DFT results

A 2D form of PtSe$_2$ was studied in r²SCAN (remark: without LO-TO splitting), where its maximum zone-center phonon frequency (no LO-TO splitting) equals 232 1/cm.
Within GGA-PBEsol, a 2D form of WSSe (biaxial in-plane strain ε = -0.8%) (remark: without LO-TO splitting) is found to have a maximum zone-center phonon frequency (no LO-TO splitting) of 422 1/cm.
Within MACE-MPA-0 (machine-learned potential), rhombohedral CaSc$_2$FeO$_6$ [R-3] (remark: without LO-TO splitting) is found to have a maximum zone-center phonon frequency (no LO-TO splitting) of 548 1/cm.
Within GGA-PBE, a 2D form of ordered Hf$_{0.5}$Zr$_{0.5}$Se$_2$ (remark: without LO-TO splitting) is found to have a maximum zone-center phonon frequency (no LO-TO splitting) of 239 1/cm.
tetragonal ScAl$_2$F$_9$ [P4/mmm] was studied in PET-MAD-S 1.6+D3(BJ) (machine-learned potential) (remark: without LO-TO splitting), where its maximum zone-center phonon frequency (no LO-TO splitting) equals 761 1/cm.
Within PBE+D3, tetragonal SnZnO$_2$ [P4mm] (remark: without LO-TO splitting) is found to have a maximum zone-center phonon frequency (no LO-TO splitting) of 572 1/cm.
Rb2Ge2Cl3Br3 [P-4m2] was studied in PET-OMAD-S (machine-learned potential) (remark: without LO-TO splitting), where its maximum zone-center phonon frequency (no LO-TO splitting) equals 199 1/cm.
trigonal Ta$_2$N [P-3m1] was studied in GGA-PBE (remark: without LO-TO splitting), where its maximum zone-center phonon frequency (no LO-TO splitting) equals 549 1/cm.
Nb3W3Co6Ni [Cm] was studied in PET-OMat-S (machine-learned potential) (remark: without LO-TO splitting), where its maximum zone-center phonon frequency (no LO-TO splitting) equals 355 1/cm.
trigonal YAlN$_2$ [P3m1] was studied in PET-OMAD-S (machine-learned potential) (remark: without LO-TO splitting), where its maximum zone-center phonon frequency (no LO-TO splitting) equals 701 1/cm.
Within GGA-PBEsol, tetragonal ordered Ge$_{0.5}$Si$_{0.5}$O$_2$ [I4$_1$md] (remark: without LO-TO splitting) is found to have a maximum zone-center phonon frequency (no LO-TO splitting) of 879 1/cm.
trigonal Ga$_2$NP [P3m1] (lattice fixed to that of Al$_2$NP) was studied in GGA-PBE (remark: without LO-TO splitting), where its maximum zone-center phonon frequency (no LO-TO splitting) equals 574 1/cm.
orthorhombic SnF$_2$Br$_2$ [Cmmm] ((010) in-plane biaxial strain of -1.2%) was studied in rVV10 (remark: without LO-TO splitting), where its maximum zone-center phonon frequency (no LO-TO splitting) equals 442 1/cm.
Within PET-OMat-S (machine-learned potential), rhombohedral SnGe$_4$S$_2$Se$_3$ [R3m] (remark: without LO-TO splitting) is found to have a maximum zone-center phonon frequency (no LO-TO splitting) of 261 1/cm.
Within RPBE, rock-salt InN ((001) in-plane biaxial strain of +2.4%) (remark: without LO-TO splitting) is found to have a maximum zone-center phonon frequency (no LO-TO splitting) of 314 1/cm. When InN (F-43m) is measured, the highest zone-centre phonon is 457 cm⁻¹ (film, Raman scattering).
trigonal NbAl$_5$ [P-3m1] was studied in PET-MAD-S 1.6 (machine-learned potential) (remark: without LO-TO splitting), where its maximum zone-center phonon frequency (no LO-TO splitting) equals 376 1/cm.
Within PET-OMAD-S (machine-learned potential), Al6P2As3Sb [Cm] (remark: without LO-TO splitting) is found to have a maximum zone-center phonon frequency (no LO-TO splitting) of 418 1/cm.
Within MACE-MPA-0 (machine-learned potential), orthorhombic Pb$_2$HfSnO$_6$ [Pmm2] (remark: without LO-TO splitting) is found to have a maximum zone-center phonon frequency (no LO-TO splitting) of 709 1/cm.
Within LDA, beta-InSe (remark: without LO-TO splitting) is found to have a maximum zone-center phonon frequency (no LO-TO splitting) of 229 1/cm. Measurements on InSe (P63/mmc) find a highest zone-centre phonon of 227 cm⁻¹ (micro-Raman at room temperature).
trigonal ordered Cd$_{0.75}$Zn$_{0.25}$Te [P3m1] was studied in GGA-PBE (remark: without LO-TO splitting), where its maximum zone-center phonon frequency (no LO-TO splitting) equals 173 1/cm.
A sheet of WS2 (on the lattice of WSe2) was studied in r²SCAN (remark: without LO-TO splitting), where its maximum zone-center phonon frequency (no LO-TO splitting) equals 414 1/cm.
4H-ZnS (initial symmetry P63mc) was studied in GGA-PBEsol (remark: without LO-TO splitting), where its maximum zone-center phonon frequency (no LO-TO splitting) equals 338 1/cm. Measurements on ZnS (F-43m) find a highest zone-centre phonon of 277.5 cm⁻¹ (16 K, Raman scattering).
HfNbTi2O8 [Pmmm] was studied in MACE-MPA-0 (machine-learned potential) (remark: without LO-TO splitting), where its maximum zone-center phonon frequency (no LO-TO splitting) equals 740 1/cm.
Within GGA-PBEsol, rhombohedral MgIn$_2$TiS$_6$ [R3] (remark: without LO-TO splitting) is found to have a maximum zone-center phonon frequency (no LO-TO splitting) of 343 1/cm.
Within GFN1-xTB (tight binding), InP (uniaxial strain ∥ [001]: +2.4%, transverse dimensions constant) (remark: without LO-TO splitting) is found to have a maximum zone-center phonon frequency (no LO-TO splitting) of 320 1/cm. When unstrained InP (zincblende, F-43m) is measured, the highest zone-centre phonon is 308.2 cm⁻¹ (4.2 K, quoted from earlier work).
monoclinic Na$_2$CO$_3$ was studied in GGA-PBE (remark: without LO-TO splitting), where its maximum zone-center phonon frequency (no LO-TO splitting) equals 1405 1/cm. Measurements on Na2CO3 (C2/m) find a highest zone-centre phonon of 1425 cm⁻¹ (film, 80 K, infrared absorption).
rhombohedral Sc$_3$LaO$_6$ [R3] was studied in GGA-PBE (remark: without LO-TO splitting), where its maximum zone-center phonon frequency (no LO-TO splitting) equals 633 1/cm.
trigonal ordered ZnS$_{0.5}$Te$_{0.5}$ [P3m1] ((11-20) in-plane biaxial strain of -2.25%) was studied in PET-OMat-S (machine-learned potential) (remark: without LO-TO splitting), where its maximum zone-center phonon frequency (no LO-TO splitting) equals 292 1/cm.
Within GGA-PBEsol, D022 MoAl$_3$ (remark: without LO-TO splitting) is found to have a maximum zone-center phonon frequency (no LO-TO splitting) of 378 1/cm.
tetragonal rutile SnO$_2$ (sheared by +2.4% between the [100] and [001] axes) was studied in rigid-ion Morse (force field) (remark: without LO-TO splitting), where its maximum zone-center phonon frequency (no LO-TO splitting) equals 858 1/cm. In the lab, unstrained SnO2 (rutile (cassiterite), P42/mnm) shows a highest zone-centre phonon of 773 cm⁻¹ (Raman).
Within GGA-PBEsol, rock-salt TiC [Fm-3m] (remark: without LO-TO splitting) is found to have a maximum zone-center phonon frequency (no LO-TO splitting) of 542 1/cm.
Al4Sb3As [Amm2] (+0.8% biaxial strain in the (001) plane) was studied in GGA-PBE (remark: without LO-TO splitting), where its maximum zone-center phonon frequency (no LO-TO splitting) equals 336 1/cm.